Calculations on the (110) surface of monoclinic TaNO (C2/m) (7.4 Å thin film) with PBEsol yield an IP of 6.5 eV.

With PBE, we obtain for the (0001) surface of hexagonal elemental tin (P63/mmc) (H-terminated 3.8 Å slab) an IP of 5.1 eV.

With LDA, we obtain for NiAl2 (Immm) (remark: doubtful: it includes the strain energy of another functional's geometry) a formation energy of -0.4 eV atom⁻¹.

Calculations on a (0001) film of Gd2O3 (about 12 Å thick) with r2SCAN+D3(BJ)-ATM yield a maximum site-projected spin moment of 6.834 μ_B.

With GFN1-xTB (tight binding), we obtain for Cl substituting for Se (ClSe) (next to 1 Nb and 2 W) in orthorhombic NbWS2Se2 (Pmm2) (12.5% Cl doping) a N(E) within ~0.4 eV of EF of 0.452 states/eV per atom.

Calculations on orthorhombic CsKPdBr4 (Pmmm) with PBE yield an average distance from Cs to its 8 nearest neighbors of 3.728 Å.

With r2SCAN+D3(BJ), we obtain for Sn3SSe5 (Cm) a calculated Eg (direct) of 0.993 eV. Experiment gives Sn3SSe5 (alloy, P-3m1) an optical gap of 1.41 eV (300 K, piezoreflectance).

With PBE, we obtain for Cs2Au2Br3Cl3 (Fmm2) a lattice parameter a of 11.04 Å, a length of lattice vector b of 11.69 Å and a c-axis length of 10.91 Å.

With PBEsol, we obtain for the (100) surface of orthorhombic Al5P4As (Imm2) (5.8 Å thin film) an EA of 5.2 eV.

Calculations on Al substituting for Si (AlSi) in MnP-type platinum monosilicide (12.5% Al doping) with r2SCAN yield a lattice parameter a of 5.595 Å, a length of lattice vector b of 3.609 Å, a c-axis length of 5.989 Å, a doped-site bond distance d_avg, averaged over the 8 nearest neighbours of 2.640 Å and a relative change in volume per atom of 0.117 %.

Calculations on orthorhombic YSc3In2N6 (Pmmm) with PBEsol yield a ρ of 6.079 g/cc, a mean distance to the closest neighbouring atom of 2.284 Å, a lattice parameter a of 3.256 Å, a length of lattice vector b of 4.655 Å, a c-axis length of 9.685 Å and an average distance from Sc to its 6 nearest neighbors of 2.304 Å.

Calculations on cubic TaNb3 (Fm-3m) with PBE yield a compression modulus of 177 GPa.

Calculations on a slab model of the (001) surface of nickel diarsenide (~9 Å thick, outermost Ni replaced by Fe) with PBEsol yield a net magnetic moment μ of 0.2 μB/atom.

Calculations on a 2D slab of 2H-molybdenum(IV) telluride (thickness 1 layer) with PBEsol yield a conduction-band effective mass of 0.58 m₀.

With PBEsol, we obtain for the (100) surface of tetragonal LaFeSi (P4/nmm) (8.1 Å thin film) (remark: doubtful) an electron work function of 3.3 eV. Experiment gives LaFeSi (P4/nmm) a work function of 3.2 eV (powder).

With PET-OMat-S (machine-learned potential), we obtain for the (11-20) surface of trigonal Cu2GaAl2 (P3m1) (4.1 Å thin film) a surface energy σ of 0.9 J/m^2.

Calculations on Ti substituting for vanadium (Ti_{V}) in orthorhombic TaVO5 (Pnma) (substitution level 1/4) with HSE06 (remark: doubtful) yield a calculated widest gap in the density of states around EF of 2.554 eV.

With PET-OMAD-S (machine-learned potential), we obtain for monoclinic Ca2AsP5 (Cm) an average volume per atom of 20 Å³ per atom.

With PBEsol, we obtain for Ti2CrN3 (Immm) an average volume per atom of 9 Å³ per atom.

With PBEsol, we obtain for Ca2NH (P-3m1) a lattice parameter a of 3.465 Å, a c-axis length of 6.076 Å, a ρ of 2.501 g/cc, a mean distance to the closest neighbouring atom of 2.445 Å and a minimum interatomic distance of 2.371 Å.

With r2SCAN, we obtain for In substituting for Ga (InGa) (site 2 of 2) in hexagonal Ga2AlAs3 (P63mc) (substitution level 1/12) a lattice parameter a of 4.014 Å, a c-axis length of 19.85 Å, a doped-site bond distance d_avg, averaged over the 4 nearest neighbours of 2.603 Å and a relative change in volume per atom of 1.256 %.

With GFN1-xTB (tight binding), we obtain for monoclinic Al6As5P (Cm) a compression modulus of 68 GPa.

Calculations on Al substituting for Sn in ZrSnS4 (P3m1) (1 in 4) with r2SCAN+D3(BJ) yield a ΔE_sub of -0.3 eV.

With PBEsol, we obtain for monoclinic SnSi5 (Cm) a lattice parameter a of 6.879 Å, a length of lattice vector b of 11.89 Å and a c-axis length of 3.960 Å.

With PBEsol, we obtain for Si substituting for As (SiAs) (next to 6 Zr) in hexagonal ZrTiAs2 (P-6m2) (substitution level 1/16) a N(E) within ~0.4 eV of EF of 0.432 states/eV per atom.

With PBE+D3(BJ), we obtain for the (010) surface of orthorhombic LiC (Immm) (12.1 Å thin film) an EA of 3.5 eV.

Calculations on the (11-20) surface of trigonal Cd4S3Se (P3m1) (4.2 Å thin film) with PBE yield a calculated band-gap energy of 2.3 eV.

With r2SCAN, we obtain for trigonal CaMg2As2 (P-3m1) a lattice parameter a of 4.345 Å and a c-axis length of 7.122 Å. In experiments on it, a = 4.34, c = 7.13 Å (CaAl2Si2 type, trigonal, literature diffraction).

Calculations on the (11-20) surface of rhombohedral InGaTe2 (R-3m) (6.3 Å thin film) with MS2 yield an electron work function of 4.4 eV.

Calculations on monoclinic YSc4AlN6 (Pm) with PBEsol yield a formation energy referenced to the P2/m phases of YSc5N6 and YAl5N6 of 52.03 meV/atom.

With PET-OMAD-S (machine-learned potential), we obtain for monoclinic PtPdTe4 (P21/c) a lowest zone-center optical phonon frequency (negative if imaginary) of 46.19 cm⁻¹.

With r2SCAN, we obtain for the (110) surface of α-tungsten monoboride (6.7 Å thin film) a N(E) within ~0.2 eV of EF of 0.446 states/eV per atom.